{"formula": "BMoO3", "sg": "R-3c", "xc": "r²SCAN+U", "bulk modulus [GPa]": 192}
{"formula": "C2TiW", "sg": "P6_3/mmc", "xc": "DFT (r2SCAN)", "G [GPa]": 242.7, "tensile modulus [GPa]": 585}
{"formula": "PdPtZn2", "sg": "I4/mmm", "xc": "DFT (r2SCAN)", "reaction energy for release of solid zinc [eV per Zn atom]": 1.04, "first-step mass loss due to Zn release [%]": 7.6}
{"formula": "CaHf2MnSe6", "sg": "C2/m", "xc": "r²SCAN+rVV10", "maximum magnetic moment on an individual atom [Bohr magnetons]": 4.40, "saturation magnetisation μ_0M_s [T]": 0.00, "energy of the lowest non-ferromagnetic order relative to the ferromagnetic state [meV per magnetic atom]": -3}
{"formula": "InN3Sc2", "sg": "P4/nmm", "case": "non-spin-polarized", "xc": "DFT (r2SCAN)", "E_form [eV/atom]": -1.4}
{"formula": "Ag3Sb2Sc", "sg": "P4mm", "xc": "r²SCAN+rVV10", "E_form [eV/atom]": -0.3}
{"formula": "NbFe4Ru2Al5", "sg": "P2/m", "xc": "DFT (r2SCAN)", "calculated electronic band gap [eV]": 0.0}
{"formula": "CFe2GeY", "sg": "Cmcm", "xc": "DFT (r2SCAN)", "volume per atom [A^3/atom]": 14}
{"formula": "CdGa2Te4", "sg": "P-42_1m", "xc": "DFT (r2SCAN)", "volume per atom [A^3/atom]": 33, "experiment": "CdGa2Te4 (I-4): volume 31.32 Å³/atom (diffraction)"}
{"formula": "BiCu4O3", "sg": "P2/c", "case": "non-spin-polarized", "xc": "r²SCAN+rVV10", "E_form [eV/atom]": -0.6}
{"formula": "HfO5Sn3", "sg": "Pcca", "xc": "r²SCAN+rVV10", "E_form [eV/atom]": -2.2}
{"formula": "In2AlAsP2", "sg": "P63mc", "xc": "r²SCAN+rVV10", "net magnetization [Bohr magnetons per atom]": 0.0}
{"formula": "GeS3Se", "sg": "C222_1", "xc": "r²SCAN+rVV10", "net magnetization [Bohr magnetons per atom]": 0.0}
{"formula": "CoSn", "sg": "R-3m", "xc": "DFT (r2SCAN)", "E_form [eV/atom]": 0.2, "experiment": "CoSn (P6/mmm): formation enthalpy -7 kcal/mol (298 K)"}
{"formula": "La3RhS6", "sg": "Pmc2_1", "case": "non-spin-polarized", "xc": "r²SCAN+rVV10", "density [g/cm^3]": 5.35, "crystal binding energy relative to isolated atoms [eV/atom]": 5.74}
{"formula": "S6SrTa2", "sg": "P-31m", "case": "non-spin-polarized", "xc": "DFT (r2SCAN)", "E_form [eV/atom]": -1.4}
{"formula": "CrMgNi4O7", "sg": "C2/m", "xc": "hybrid DFT (HSE06)", "net magnetization [Bohr magnetons per atom]": 0.0}
{"formula": "Al7Cu10Se20Ti2Zn", "sg": "I-4", "xc": "DFT (r2SCAN)", "G [GPa]": 26, "tensile modulus [GPa]": 70}
{"formula": "Ga2HfN5Ta", "sg": "Pca2_1", "xc": "DFT (r2SCAN)", "calculated electronic band gap [eV]": 1.7}
{"formula": "As2SnV", "sg": "C2/m", "xc": "r²SCAN+rVV10", "E_form [eV/atom]": -0.2}
{"formula": "CsF3Mg", "sg": "Pm-3m", "xc": "hybrid DFT (HSE06)", "calculated direct gap Eg^dir [eV]": 9.09}
{"formula": "Cu2Mn", "sg": "Pbcm", "case": "compare: mixture", "xc": "RPBE", "V_RPBE [A^3/atom]": 12.93, "E_form (GGA-RPBE) [eV/atom]": 0.020, "largest atomic magnetic moment calculated with the RPBE functional [Bohr magnetons]": 3.26}
{"formula": "Co2MgS4", "sg": "Fd-3m", "xc": "DFT (r2SCAN)", "net magnetization [Bohr magnetons per atom]": 0.0}
{"formula": "AuCoO2", "sg": "P6_3/mmc", "xc": "hybrid DFT (HSE06)", "calculated electronic band gap [eV]": 1.4}